DFT results

With HSE06@PBE, we obtain for KO<sub>3</sub>Cl phase II [R3m, No. 160] a theoretical lowest direct bandgap of 6.668 eV. Measurements on KO3Cl (P21/m) find a band gap of 8.0 eV (reflection and photoemission yield spectra).
Calculations on rhombohedral Al<sub>2</sub>NP [R3m, No. 160] with PBEsol0 yield a theoretical lowest direct bandgap of 0.780 eV.
With PBE0@PBE, we obtain for orthorhombic Ga<sub>2</sub>AlSb<sub>3</sub> [Imm2, No. 44] (P = 4.5 GPa) a theoretical lowest direct bandgap of 2.051 eV.
Calculations on trigonal ordered Si<sub>0.5</sub>Ge<sub>0.5</sub> [P3m1, No. 156] (under uniaxial strain of +0.5% in the [1-100] direction) with HSE06@PBE yield a theoretical lowest direct bandgap of 1.107 eV.